DFT results

Co₃Ni₄Al₇ (Pm, monoclinic), neutral Al vacancy (VAl) (site 1 of 7), 28-atom cell / LDA / DOS within ~0.4 eV of E_F 0.539 states/eV per atom
Hf₂PtNiSi₂(11-20) (R3m, rhombohedral), 8.3 Å film / HSE12s / calculated electronic band gap 0.3 eV
Sr₂In₂Bi₂As (C2/m, monoclinic) / vdW-DF-cx / DOS within ~0.4 eV of E_F 0.332 states/eV per atom
Cs2Ni3S4 (P63/mmc), Li substituting for Ni, 1 in 12 / PBEsol (remark: doubtful: the moment doesn't fit the electron count, so bands are partly filled on this k-mesh) / total magnetization of the cell 0.834 μ_B / largest local spin magnetic moment μ_spin 0.224 μ_B
WMoS₄ (Cm, monoclinic), Sc-for-Mo substitution (ScMo) (site 1 of 2), 1 in 6 / rVV10 (remark: doubtful) / total magnetization of the cell 0.255 μ_B / largest local spin magnetic moment μ_spin 0.074 μ_B
Ti₃Nb₃Ir₂ (Pmm2, orthorhombic), neutral Ti vacancy (VTi) (site 2 of 2), 32-atom cell / r²SCAN / DOS within ~0.4 eV of E_F 0.859 states/eV per atom
Sn₃WSe₈ (P-3m1, trigonal) / rVV10 / heat of formation -0.3 eV/atom
CoCrAs₂(010) (Pmn2₁, orthorhombic), 10.7 Å film / PBEsol+DMFT / calculated electronic band gap 0.0 eV
NiCu₄Al₂(010) (Cm, monoclinic), 5.4 Å film / SevenNet-0 (machine-learned potential) / surface energy per unit area 1.5 J m⁻²
Ga4Se3S (P-6m2), Cd substituting for Ga (site 2 of 4), 3.12% Cd / r2SCAN+D3(BJ) / a 3.730 angstrom / c 31.50 angstrom / ⟨d⟩ from the doped site to its 4 NNs 2.514 angstrom / atomic volume change ΔΩ/Ω_0 -0.137 %
Sr₂ScO₃F(100) (P4/nmm, tetragonal), 4.0 Å film / HSE06 / calculated electronic band gap 4.4 eV; vs expt.: bulk Sr2ScO3F (K2MgF4-type layered perovskite, I4/mmm): band gap = 5.38 eV (powder, diffuse reflectance spectroscopy)
Ir₃RhIn₄ (I4/mmm, tetragonal), neutral Ir vacancy (VIr) (8-fold site), 32-atom cell / r2SCAN+SOC / DOS within ~0.4 eV of E_F 0.443 states/eV per atom